Simulation summary

Compound	Symmetry	System	Theory	Remark	Result	experimental value
α-germanium telluride	-	+0.5% strain applied along the [11-20] axis	DFT (PBEsol)	-	lowest Γ-point phonon frequency excluding acoustic modes (imaginary reported as negative) 68.17 cm^-1	-
Al3P2As	P3m1	(0001) in-plane biaxial strain of -3.6%	PET-OMAD-S (machine-learned potential)	-	total energy per atom referenced to zero strain 30.36 meV/atom; avg. in-plane stress (+ = tension) -6.624 GPa	-
olivine-type lithium magnesium phosphate	-	-	PET-OMat-S (machine-learned potential)	-	cell volume per atom 10.3 A^3/atom	volume = 10.05 Å³/atom (diffraction)
spinel zinc gallate	-	+2% strain applied along the [111] axis	DFT (PBEsol)	-	lattice parameter a 8.375 Å; density 6.082 g/cm³; average nearest-neighbor distance 1.984 Å; shortest O nearest-neighbour distance 1.974 Å; longest O–X distance (X = first-shell neighbor) 2.006 Å; avg. transverse strain εT -0.479 %	unstrained ZnGa2O4 (spinel, Fd-3m): a = 8.334 Å (single crystal, 298 K), density = 6.08 g/cm³ (X-ray density)
FeCo6Pt	P4/mmm	-0.75% biaxial strain in the (110) plane	DFT (PBEsol)	-	lattice parameter a 3.557 Å; lattice parameter c 7.055 Å; density 11.24 g/cm³; average nearest-neighbor distance 2.472 Å; shortest Pt nearest-neighbour distance 2.499 Å; longest Pt–X distance (X = first-shell neighbor) 2.547 Å	-
IrCo2NiCu4	P4/mmm	-	PET-OMat-S (machine-learned potential)	without LO-TO splitting	top zone-centre optical mode 263 cm^-1	-
HfMo2N3	Immm	-	DFT (PBE)	-	DOS near EF (about ±0.2 eV) 0.456 states/eV per atom	-
Hf3SnS8	P2/m	-	GLLB-SC	-	harmonic mean of the directional hole effective masses 0.715 m_e	-